r²SCAN predicts that orthorhombic Sc₄GeCSb (space group Cmcm) has a n(C 2p) per atom summed over filled states of 3.5, an occupied C 2p band center relative to the Fermi level of -3.19 eV, a n(Sb 5s) per atom summed over filled states of 1.6, an occupied Sb 5s band center relative to the Fermi level of -10.30 eV, a n(Sb 5p) per atom summed over filled states of 4.0 and an occupied Sb 5p band center relative to the Fermi level of -3.51 eV.
r²SCAN predicts that RuAl4 (space group Cm) has an ε″ (interband, 0.5 eV) of 54, an ε″ (interband, 0.75 eV) of 39, an ε″ (interband, 1 eV) of 30, an ε″ (interband, 1.25 eV) of 27, an ε″ (interband, 1.5 eV) of 21 and an ε″ (interband, 2 eV) of 20.
r²SCAN predicts that tetragonal Pd₂AgZn₂ (space group P4/mbm) has a plasma energy of 6.35 eV, an rms band velocity at the Fermi level of 9.50 ×10⁵ m/s, a bulk resistivity × electron mean free path of 12.2 ×10⁻¹⁶ Ω m², a minimum plasma frequency of 6.34 eV, a maximum plasma energy ħω_p of 6.36 eV and a ρλ product along the best axis of 11.3 ×10⁻¹⁶ Ω m².
r2SCAN+rVV10 predicts that rhombohedral TlErIn₂Br₆ (space group R3) has a m* of holes parallel to the (001) plane of 3.7 m_0 and a c-axis hole effective mass of 2.4 m_0.
r2SCAN shifted to the HSE06 gap predicts that hexagonal YAl₃C₃ (space group P6₃/mmc) has a long-wavelength refractive index of 3.03, a high-frequency dielectric constant of 9.18, an optical constant n at 589 nm of 3.73, a long-wavelength birefringence of 0.143, a birefringence at 589 nm of 0.735 and an absorption threshold for vertical transitions at α = 1 μm⁻¹ of 1.75 eV.
r²SCAN predicts that cubic SrSi₂₃ (space group Pm3̄n) has a mean Bader basin volume V_Bader of Sr of 17.3 Å³ and a mean Bader basin volume V_Bader of Si of 21.8 Å³.
r²SCAN gives tetragonal LaRhPdAl₂ (space group P4/nmm) an ε″ (interband, 0.5 eV) of 77, an ε″ (interband, 0.75 eV) of 54, an ε″ (interband, 1 eV) of 45, an ε″ (interband, 1.25 eV) of 31, an ε″ (interband, 1.5 eV) of 20 and an ε″ (interband, 2 eV) of 17.
r²SCAN predicts that Ti5Rh6Zn (space group Immm) has a real part of the dielectric function at 633 nm of 6.8 and an optical dielectric constant (imaginary part, 633 nm) of 18.
r²SCAN gives monoclinic Zr₃Ni₂Ge₄ (space group C2/m) a plasma energy of 2.78 eV, an rms band velocity at the Fermi level of 3.16 ×10⁵ m/s, a bulk resistivity × electron mean free path of 21.6 ×10⁻¹⁶ Ω m², a minimum plasma frequency of 2.52 eV, a maximum plasma energy ħω_p of 3.15 eV and a ρλ product along the best axis of 17.1 ×10⁻¹⁶ Ω m².
r²SCAN predicts that Pt8Zn (space group I4/mmm) has a DOS at the Fermi level of 0.86 per eV per atom.
When Ni3Bi2S2 (C2/m) is measured, the band gap is 0 eV (a metal, no gap). r²SCAN predicts that Ni3Bi2S2 (space group R-3m) has a calculated energy gap of 0.00 eV.
r²SCAN predicts that cubic K₂NaInH₆ (space group Fm3̄m) has an E above hull of 16 meV/atom, a cohesive energy of 2.11 eV per atom and a ρ_calc of 2.50 g/cm3.